Calculations on V6NiSi (Pm-3) with r2SCAN yield a V/N of 12.7 A^3/atom.

With r2SCAN, we obtain for Ti4GaC2 (Cmcm) a V/N of 13.0 A^3/atom.

Experimentally, MgPd (Pm-3m) has a volume of 15.19 Å³/atom (diffraction). Calculations on MgPd (P4/mmm) (no spin) with r2SCAN yield a V/N of 15.7 A^3/atom.

Calculations on HfZrAu2Ga2 (P-6m2) with r²SCAN+rVV10 yield a V/N of 18.1 A^3/atom.

Calculations on Hf3NiGe3 (C2/m) with PBEsol yield a V/N of 16.6 A^3/atom.

With r²SCAN+rVV10, we obtain for ZrWO4 (P2/c) a V/N of 11.9 A^3/atom.

Calculations on Ag2Al3 (Immm) with r2SCAN yield a V/N of 16.4 A^3/atom.

Experiment gives MgGeO3 (C2/c) a volume of 10.88 Å³/atom (293 K, diffraction). Calculations on orthoenstatite-type magnesium metagermanate with HSE06 yield a V/N of 11.3 A^3/atom.

Calculations on NaMgP (P4/nmm) with r2SCAN yield a V/N of 21.3 A^3/atom.

Calculations on Sc2ZnGe2 (P4/mbm) with r2SCAN yield a V/N of 18.1 A^3/atom.

With r2SCAN, we obtain for RbNi5As3 (Cmcm) a V/N of 15.4 A^3/atom.

Measurements on LiVO(AsO4) (Pnma) find a volume of 11.39 Å³/atom (diffraction). Calculations on lithium vanadyl arsenate (Pnma) with r²SCAN+U yield a V/N of 11.3 A^3/atom.

Calculations on Dy2MgTiO6 (P21/c) with r2SCAN yield a V/N of 11.2 A^3/atom.

With r²SCAN+U, we obtain for MgZnNiTi3O9 (P3) a V/N of 10.2 A^3/atom.

Experiment gives Ca3Ga2Ge3O12 (Ia-3d) a volume of 11.51 Å³/atom (300 K, diffraction). With r2SCAN, we obtain for CGGG (Ia-3d) a V/N of 11.5 A^3/atom.

With r²SCAN+rVV10, we obtain for Hg2Ge2Sb3P (C2) a V/N of 28.5 A^3/atom.